When monoclinic O3 Pb1 Sn1 (space group C2/m) is calculated with HSE06 hybrid DFT, the calculated electronic band gap is 2.86 eV. Measurements on O3 Pb1 Sn1 (Fd-3m) find a band gap of 2.8 eV (powder, UV-vis diffuse reflectance).